First-principles data

crystal & symmetry & case & method & remark & computed E_g (direct) [eV] & expt. \\
\hline
Ge2NF & Aem2 & at 4.5 GPa & rev-vdW-DF2 & - & 0.434 & - \\
BN & F-43m & -1.5% biaxial strain in the (111) plane & GW (G₀W₀@PBE) & - & 10.77 & BN (hexagonal (layered), P63/mmc): smallest direct gap = 6.42 eV (film, 300 K, photocurrent excitation spectroscopy) \\
ordered Si0.5Ge2.5N4 & Pm & - & HSE06 & - & 4.115 & - \\
Ca3SiO & Imma & - & HSE06 & - & 0.584 & band gap = 0.87 eV (powder, diffuse reflectance) \\
RbF (rubidium fluoride) & Pm-3m & - & HSE06@PBE & - & 8.000 & RbF (NaCl structure, Fm-3m): band gap = 10.3 eV \\
orthorhombic tridymite (silica) & C2221 & - & HSE06 & - & 7.371 & SiO2 (P42/mnm): optical gap = 8.75 eV (single crystal, 290 K, optical absorption threshold) \\
Sc2Ge2Te5 & P-3m1 & - & GLLB-SC & - & 1.204 & - \\
ZnO & F-43m & +1% biaxial strain in the (111) plane & GW (G₀W₀@PBE) & - & 1.601 & unstrained ZnO (zinc blende, F-43m): band gap = 3.27 eV \\
α-potassium borohydride & F-43m & - & HSE06@PBE & - & 7.694 & - \\
YNbO4 (yttrium niobate) & Cmmm & external pressure of 12 GPa & GW (G₀W₀@LDA) & - & 4.067 & YNbO4 (monoclinic fergusonite, C2/c) at ambient pressure: band gap = 4.55 eV (powder, UV-vis diffuse reflectance) \\
wurtzite Si0.5Ge0.5 & P63mc & uniaxial ε_[1-100] = +2%, ε_⊥ = 0 & PW91 & doubtful: the gap is so narrow that the bands may be crossed or inverted & 0.127 & - \\
ScBa2TaO6 & Amm2 & - & TPSS & - & 1.437 & ScBa2TaO6 (Fm-3m): band gap = 4.66 eV (powder, diffuse reflectance) \\